DFT results

PET-OMAD-S (machine-learned potential) predicts that MoPt2-type VNi2 (at 1.5 GPa) has a mean atomic volume of 10.9 A^3/atom. When VNi2 (Immm) at ambient pressure is measured, the volume is 11.57 Å³/atom (diffraction).
DFT-PBE predicts that a sheet of Sn3Se4S2 has an EA of 5.24 eV.
DFT-PBEsol predicts that Sc2YN3 [I4/mmm] has a near-Fermi-level density of states (DOS, window half-width ≈ 0.2 eV) of 0.026 states/eV per atom, a Hill-averaged shear modulus GH of 145.9 GPa, an aggregate Young's modulus Y (VRH) of 349.0 GPa, a C11 of 384.3 GPa, a C12 of 92.61 GPa and a C13 of 93.86 GPa.
DFT (r2SCAN) gives Cd4SeTe3 [Cm] an a of 16.89 angstrom, a cell length b of 4.566 angstrom, a lattice parameter c of 7.889 angstrom, a density of 5.625 g/cm^3, an average nearest-neighbor distance ⟨dNN⟩ of 2.753 angstrom and a β angle of the conventional unit cell of 117.8 degrees.
DFT (r2SCAN) gives face-centered cubic W (remark: doubtful: the cell is unstable against strain in DFT) a C11 of 22.64 GPa, a C12 of 457.5 GPa and a C44 of -206.4 GPa.
rigid-ion Morse (force field) predicts that tetragonal ordered Mg0.2Zn0.8O [I-4m2, tetragonal] (-1.5% uniaxial strain along [001]) has a strain energy per atom of 0.321 meV per atom and an axial stress under uniaxial loading (tensile positive) of -0.556 GPa.
GFN1-xTB (tight binding) gives Bi3SbTe6 [R3m] (-2% biaxial strain in the (0001) plane) a mean atomic volume of 29.7 A^3/atom.
DFT-PBE predicts that cubic CoGa2O4 [Fd-3m, cubic] (+1% uniaxial strain along [110]) has a largest local magnetic moment (spin contribution) of 2.540 μ_B, a strain energy per atom of 0.614 meV per atom and an axial stress under uniaxial loading (tensile positive) of 1.963 GPa.
DFT-PBEsol gives trigonal YScGaN3 [P3m1, trigonal] a hole effective mass mh* harmonically averaged over directions of 0.648 m_e.
DFT-PBE predicts that trigonal ordered W0.5Mo0.5Al5 [P312, trigonal] (+2% biaxial strain in the (0001) plane) has a strain along the (0001) plane normal of -0.850 %.
DFT (r2SCAN) gives a freestanding sheet of ordered W0.5Mo0.5SSe a VBM depth below vacuum of 5.65 eV.
DFT (r2SCAN) predicts that orthorhombic Ti3Nb2C2N3 [Imm2, orthorhombic] has a maximum first-shell C–neighbour separation r_max of 2.184 angstrom.
DFT-PBE predicts that LuTlSeTe [R3m] has a mean atomic volume of 31.3 A^3/atom.
hybrid DFT (HSE06) predicts that trigonal ScGe2GaS5 [P3m1, trigonal] has a calculated VBM–CBM gap of 0.47 eV.
r²SCAN+D3(BJ) predicts that trigonal ordered W0.5Mo0.5SeTe [P3m1, trigonal] has a mean atomic volume of 22.9 A^3/atom.
DFT-PBEsol gives Zr2Ti3N5 [R-3m] (+1.5% biaxial strain in the (0001) plane) a near-Fermi-level density of states (DOS, window half-width ≈ 0.2 eV) of 0.390 states/eV per atom, a strain energy per atom of 6.497 meV per atom and a direction-averaged in-plane stress σip (positive for tension) of 6.841 GPa.
vdW-DF2 gives hexagonal Ag3Sb [P-6m2, hexagonal] a mean atomic volume of 23.6 A^3/atom. Experiment gives Ag3Sb (Pmm2) a volume of 18.69 Å³/atom (diffraction).
DFT-PBE predicts that orthorhombic TaNbV [Imma, orthorhombic] has a mean atomic volume of 16.9 A^3/atom.
PET-MAD-S 1.6+D3(BJ) (machine-learned potential) predicts that trigonal ordered Cd0.5Hg0.5Te [P3m1, trigonal] (+0.5% biaxial strain in the (0001) plane) (remark: without LO-TO splitting) has a top zone-centre optical mode of 146 cm^-1.
BLYP+D3(BJ) gives orthorhombic Sb2Te3 [Pnma, orthorhombic] an electron effective mass m* of 0.10 m_e.
DFT-PBEsol predicts that rhombohedral ordered PbZr0.5Ti0.5O3 [R3m, rhombohedral] (remark: without LO-TO splitting) has a top zone-centre optical mode of 797 cm^-1.
HSE06@PBE predicts that cubic SrI2 [Fm-3m, cubic] has a calculated minimum direct energy gap of 4.042 eV.
CHGNet 0.3.0 (machine-learned potential) predicts that rhombohedral InGaO3 [R32, rhombohedral] (-2.25% biaxial strain in the (10-10) plane) has a mean atomic volume of 11.4 A^3/atom. As measured, unstrained InGaO3 (P63/mmc) has a volume of 11.42 Å³/atom (diffraction).
DFT-PBEsol gives rhombohedral HfNb4C2N3 [R3m, rhombohedral] (+0.8% biaxial strain in the (0001) plane) a strain along the (0001) plane normal of -0.702 %.